## Ta₂AlC MAX phase
revTPSS results
volume: 14.1 Å³ per atom

## inverse Heusler Fe₂CoGa
revPBE+D3 results
volume: 11.3 Å³ per atom
expt.: Fe2CoGa (Fm-3m): volume 11.99 Å³/atom (diffraction)

## wurtzite BeO (space group P63mc)
optB88-vdW results
volume: 7.0 Å³ per atom
expt.: volume 6.90 Å³/atom (diffraction)

## Li3N (space group P6/mmm)
revPBE results
volume: 11.4 Å³ per atom
expt.: volume 11.36 Å³/atom (diffraction)